DFT results

* Y2Sc3InN6 in No. 47, Si dopant on an In site, substitution level 1/4: HSE06 calculated max. energy gap near EF 1.567 eV, calculated E_LUMO − E_HOMO 0.000 eV
* Cu2SiS3 in No. 36, Fe dopant on a Si site, substitution level 1/6: PBEsol (remark: doubtful: the moment doesn't fit the electron count, so bands are partly filled on this k-mesh) calculated max. energy gap near EF 0.238 eV; vs measured: undoped Cu2SiS3 (Cc): band gap 2.56 eV (powder)
* CdGa2Se2Te2 in No. 1, Zn dopant on a Ga site (site 1 of 2), substitution level 1/10: HSE06 calculated max. energy gap near EF 1.827 eV, calculated E_LUMO − E_HOMO 0.000 eV
* InGaAlN3 in No. 9: HSE06 calculated max. energy gap near EF 2.892 eV, calculated E_LUMO − E_HOMO 2.892 eV
* Bi4As2S3 in No. 164, Se dopant on an As site, substitution level 1/8: r2SCAN+D3(BJ) calculated max. energy gap near EF 0.684 eV, calculated E_LUMO − E_HOMO 0.000 eV
* cubic double perovskite Sr2AlTaO6, Sn dopant on a Ta site, substitution level 1/4: HSE06 (remark: doubtful: the moment doesn't fit the electron count, so bands are partly filled on this k-mesh) calculated max. energy gap near EF 4.941 eV, calculated E_LUMO − E_HOMO 0.000 eV, cell spin magnetic moment 0.500 μ_B, maximum spin magnetic moment on a single atom 0.066 μ_B
* Cd2SSe in Pmm2, Hg substituting for Cd (site 5 of 6), 1 in 16: r²SCAN calculated max. energy gap near EF 1.045 eV, calculated E_LUMO − E_HOMO 1.045 eV
* cubic KTaO3, Pt dopant on a Ta site, substitution level 1/7: BLYP calculated max. energy gap near EF 2.381 eV, calculated E_LUMO − E_HOMO 0.000 eV; vs measured: undoped KTaO3 (perovskite, Pm-3m): band gap 3.5 eV
* antifluorite Mg2Ge in Fm-3m: AM05 calculated max. energy gap near EF 0.434 eV, calculated E_LUMO − E_HOMO 0.434 eV; vs measured: band gap 0.57 eV
* Ag2HgSiS2Se2 in C2: EV93 calculated max. energy gap near EF 0.765 eV, calculated E_LUMO − E_HOMO 0.765 eV
* ThZrTiO6 in No. 8, neutral vacancy on the Th sublattice, 36-atom supercell: HSE06 calculated max. energy gap near EF 2.125 eV, calculated E_LUMO − E_HOMO 2.125 eV, cell spin magnetic moment 4 μ_B, maximum spin magnetic moment on a single atom 0.684 μ_B
* wolframite InTaO4 in P2/c: PBEsol calculated max. energy gap near EF 3.596 eV, calculated E_LUMO − E_HOMO 3.596 eV
* CuAu-type CuInS2, Se dopant on an In site, substitution level 1/8: HSE06 calculated max. energy gap near EF 0.788 eV, calculated E_LUMO − E_HOMO 0.357 eV, cell spin magnetic moment 1 μ_B, maximum spin magnetic moment on a single atom 0.284 μ_B; vs measured: undoped CuInS2 (chalcopyrite, I-42d): band gap 1.5 eV
* stibnite Sb2S3: HSE06+D3 calculated max. energy gap near EF 1.845 eV, calculated E_LUMO − E_HOMO 1.845 eV; vs measured: band gap 1.7 eV (orthorhombic, 300 K)
* Li2BaTiO4 in No. 121, neutral vacancy on the O sublattice, 32-atom supercell: HSE06 calculated max. energy gap near EF 3.380 eV, calculated E_LUMO − E_HOMO 2.486 eV
* chalcopyrite ZnSiAs2, Pb dopant on a Zn site, substitution level 1/10: HSE06 calculated max. energy gap near EF 0.811 eV, calculated E_LUMO − E_HOMO 0.753 eV; vs measured: undoped ZnSiAs2 (I-42d): band gap 1.7 eV
* Mg2Cd2HgTe5 in No. 5, neutral vacancy on the Mg sublattice, 30-atom supercell: optB88-vdW calculated max. energy gap near EF 0.942 eV, calculated E_LUMO − E_HOMO 0.000 eV
* RbLiZnSe2 in No. 119: r2SCANh calculated max. energy gap near EF 3.041 eV, calculated E_LUMO − E_HOMO 3.041 eV
* CsLaSTe in No. 160: DD-RSH-CAM calculated max. energy gap near EF 2.890 eV, calculated E_LUMO − E_HOMO 2.890 eV
* cuprite (Cu2O), Be dopant on a Cu site, 12.5% Be doping: HSE06 (remark: doubtful) calculated max. energy gap near EF 0.727 eV; vs measured: undoped Cu2O (cubic, Pn-3m): band gap 2.17 eV (298 K)
* LaPSe in No. 62, neutral vacancy on the La sublattice, 24-atom supercell: MS1 calculated max. energy gap near EF 0.259 eV, calculated E_LUMO − E_HOMO 0.000 eV
* 2H-BaNiO3 in No. 194, vanadium dopant on a Ni site, substitution level 1/6: PBE0 (remark: doubtful: the run may have ended in a false, metastable or unconverged electronic or spin state) calculated max. energy gap near EF 2.341 eV, calculated E_LUMO − E_HOMO 0.000 eV
* Pb2CdS2Se in No. 1: revPBE0+SOC (remark: doubtful: it relaxed to a cell whose proportions differ from the given one's by over 8%) calculated max. energy gap near EF 2.243 eV, calculated E_LUMO − E_HOMO 2.243 eV
* RbAg2PS2Se2 in No. 5: PBEsol calculated max. energy gap near EF 0.801 eV, calculated E_LUMO − E_HOMO 0.801 eV
* ilmenite-type ZnTiO3 in No. 148: DD-r2SCANH calculated max. energy gap near EF 5.359 eV, calculated E_LUMO − E_HOMO 5.359 eV; vs measured: band gap 3.1 eV
* gahnite (ZnAl2O4), Sb dopant on an Al site, substitution level 1/16: r2SCAN+rVV10 calculated max. energy gap near EF 2.533 eV, calculated E_LUMO − E_HOMO 2.533 eV
* As2S5 in No. 15: GW (G0W0 from r2SCAN) calculated max. energy gap near EF 2.425 eV, calculated E_LUMO − E_HOMO 2.425 eV; vs measured: As2S5 (amorphous): optical gap 2.2 eV (optical absorption edge)
* Ag2VAsO6 in P-1, Ti substituting for V, 1 in 4: PBEsol calculated max. energy gap near EF 1.262 eV, calculated E_LUMO − E_HOMO 0.000 eV
* SnGa2O4 in No. 40: PBE0 calculated max. energy gap near EF 4.867 eV, calculated E_LUMO − E_HOMO 4.867 eV
* CaB2SnO6 in R-3, neutral H interstitial, 40-atom cell: r2SCAN0 calculated max. energy gap near EF 3.141 eV, calculated E_LUMO − E_HOMO 2.714 eV, cell spin magnetic moment 1 μ_B, maximum spin magnetic moment on a single atom 0.437 μ_B
* Ga3Al2BAs6 in No. 1, Pb dopant on an Al site (site 1 of 2), substitution level 1/4: TASK calculated max. energy gap near EF 0.382 eV, calculated E_LUMO − E_HOMO 0.000 eV
* Ga4NPAs2 in P-4m2, neutral As-on-P antisite, 32-atom cell: GW (G0W0 from r2SCAN) calculated max. energy gap near EF 0.543 eV, calculated E_LUMO − E_HOMO 0.543 eV